| compound | space group | case | theory | remark | result | observed |
|---|---|---|---|---|---|---|
| 4H-tin disulfide | - | - | PBE0@PBE | - | calculated band-gap energy 2.57 eV | band gap 2.22 eV (4-layer polytype, optical absorption) |
| rock-salt indium monotelluride | - | - | PBE+D3(BJ) | - | volume 29.6 Å3/atom | volume 29.22 Å³/atom (diffraction) |
| As | - | sheet | GGA-PBEsol | without LO-TO splitting | maximum zone-center phonon frequency (no LO-TO splitting) 313 cm^-1 | - |
| ordered Ge0.5Sn0.5O2 | F-43m | - | PBE+SOC | - | effective mass of electrons 0.30 m₀ | - |
| Ga4Al3As7 | Cm | ordering with Cm symmetry, 48% of pairs unlike | MACE-MPA-0 (machine-learned potential) | - | incompressibility 73 GPa | - |
| KMo2AgC2 | P-6m2 | - | SevenNet-l3i5 (machine-learned potential) | - | lowest q = 0 optical phonon frequency ν_opt (minus sign if imaginary) 52.07 cm^-1 | - |
| fluorite-type platinum dialuminide | - | +2% (001) biaxial strain | MACE-MPA-0 (machine-learned potential) | - | lowest q = 0 optical phonon frequency ν_opt (minus sign if imaginary) 211.7 cm^-1 | - |
| CsMgBiH6 | P3m1 | - | WC | - | volume 18.1 Å3/atom | - |
| CdZnTe2 | Cm | +3% biaxial strain in the (001) plane, other dimensions held | GLLB-SC | - | directional harmonic mean hole mass ⟨1/mh*⟩⁻¹ 0.238 m₀ | - |
| NbW7 | Im-3m | same cell size and shape as NbAg7 | GGA-PBEsol | - | calculated band-gap energy 0.00 eV | - |
| ordered HfSn0.5Ge0.5O4 | Immm | ε_[100] = +2.4%, uniaxial | HSE06@PBE | - | calculated band-gap energy 3.70 eV | - |
| nickel digermanide (NiGe2) | P-3m1 | - | GGA-PBE | - | E_f -0.03 eV per atom | - |
| Ir7Pt | Cmmm | - | GGA-PBEsol | - | density of states N(E) averaged over approximately EF ± 0.2 eV 0.984 states/eV per atom | - |
| W2MoReS8 | P3m1 | -0.8% (11-20) biaxial strain | GFN1-xTB (tight binding) | doubtful: it relaxed to a cell whose proportions differ from the given one's by over 8% | calculated band-gap energy 0.00 eV | - |
| Hg2NCl | R3m | under 2 GPa | GGA-PBEsol | - | volume 21.3 Å3/atom | - |
| Ga3PAs2 | P3m1 | - | GW (G₀W₀@LDA) | - | calculated direct gap Eg,dir 0.892 eV | - |
| ordered Mg0.25Cd0.25Zn0.5O | Pm | +3% (100) biaxial strain | GGA-PBE | - | effective mass of electrons 0.16 m₀ | - |
| SiCO4 | P21 | -2.4% biaxial strain in the (001) plane | GGA-PBEsol | - | longest center-to-vertex distance in the O coordination polyhedron 1.639 Å; strain along the (001) plane normal 1.331 % | - |
| Ni2CuSn | Amm2 | under 4.5 GPa | r²SCAN | - | density of states N(E) averaged over approximately EF ± 0.2 eV 0.560 states/eV per atom | - |
| hexagonal WO3 | P6/mmm | at 15 GPa | GGA-PBEsol | - | calculated direct gap Eg,dir 1.510 eV | WO3 (P21/c) at ambient pressure: smallest direct gap 3.5 eV (direct optical gap, photoelectrochemical) |
| BaSr2Ru3O9 | P4/mmm | -1% (100) biaxial strain | GGA-PBEsol | doubtful | density of states N(E) averaged over approximately EF ± 0.4 eV 0.706 states/eV per atom; highest spin magnetic moment among all atomic sites 0.875 Bohr magnetons; E_strain 7.885 meV atom⁻¹ | - |
| pyrochlore La2Ti2O7 | Fd-3m | - | r²SCAN | - | D_calc 5.685 g/cm^3; mean nearest-neighbour distance 2.065 Å; unit-cell parameter a 10.43 Å; mean distance between the titanium site and the 6 closest atoms 1.992 Å | La2Ti2O7 (P21): density 5.6 g/cm³ |
| PdAuSn8 | C222 | - | GGA-PBEsol | - | unit-cell parameter a 6.461 Å; b lattice parameter 11.51 Å; lattice parameter c 6.497 Å; D_calc 8.615 g/cm^3; mean nearest-neighbour distance 2.793 Å | - |
| double perovskite MgLa2TiO6 | - | ε_[100] = +2%, uniaxial | HSE06 | - | calculated band-gap energy 4.74 eV | - |
| GeCP2H5I3 | Amm2 | same cell size and shape as SnCP2H5I3 | PBE+D3(BJ) | - | directional harmonic mean hole mass ⟨1/mh*⟩⁻¹ 0.999 m₀ | - |
| Ti3Ir3GeSi2 | P-6 | - | GGA-PBE | - | density of states N(E) averaged over approximately EF ± 0.2 eV 0.734 states/eV per atom | - |
| alpha-manganese(II) sulfate | - | +0.75% (100) biaxial strain | GGA-PBE | - | unit-cell parameter a 5.301 Å; b lattice parameter 8.238 Å; lattice parameter c 6.975 Å; D_calc 3.293 g/cm^3; mean nearest-neighbour distance 1.590 Å; shortest bond length from S to its first coordination sphere 1.474 Å | MnSO4 (Cmcm): a = 5.267, b = 8.046, c = 6.848 Å (diffraction, on the paper's own axes); unstrained MnSO4 (α, Cmcm): density 3.46 g/cm³ (X-ray density, from lattice constants) |
| ordered MnTe0.75Se0.25 | R-3m | - | GGA-PBE | - | net magnetic moment μ 0.00 μB/atom | - |
| hcp La | P63/mmc | - | r²SCAN | - | density of states N(E) averaged over approximately EF ± 0.2 eV 1.911 states/eV per atom; avg. Fermi velocity vF 3.551 10⁵ m/s | - |
| MgLi | R-3m | - | GGA-PBE | - | calculated band-gap energy 0.00 eV | - |
| wurtzite indium nitride | P6_3mc | -2.25% (11-20) biaxial strain | MACE-MPA-0 (machine-learned potential) | - | volume 15.8 Å3/atom | unstrained InN (P63mc): volume 15.39 Å³/atom (diffraction) |
| potassium cuprate(III) (KCuO2) | Cmcm | - | GGA-PBEsol | doubtful | unit-cell parameter a 4.461 Å | a = 4.37, b = 11.75, c = 5.42 Å (diffraction, on the paper's own axes) |